DFT results

ZnCd3Se4 (space group P-43m) | DFT (LDA) | atomic volume 25.6 Å³/atom
SOD-magnesium oxide | MACE-MPA-0+D3(BJ) (machine-learned potential) | atomic volume 14.6 Å³/atom; vs measured: MgO (Fm-3m): volume = 9.34 Å³/atom (diffraction)
CoCu (space group P4/mmm) | DFT-PBE | atomic volume 11.6 Å³/atom
ZrGeO4 (space group I41/a) | SevenNet-l3i5 (machine-learned potential) | atomic volume 10.8 Å³/atom; vs measured: volume = 10.41 Å³/atom (diffraction)
α-cristobalite silica (space group #92) | rigid-ion Morse (force field) | atomic volume 13.3 Å³/atom; vs measured: volume = 14.35 Å³/atom (diffraction)
ordered HgTe₀.₅S₀.₅ (space group #115) | DFT (LDA) | atomic volume 29.1 Å³/atom
ordered MoSe₀.₅S₁.₅ (space group #8) | PBE+D3(BJ) | atomic volume 17.9 Å³/atom
InGaSSe (space group #160) | SevenNet-0+D3(BJ) (machine-learned potential) | atomic volume 25.5 Å³/atom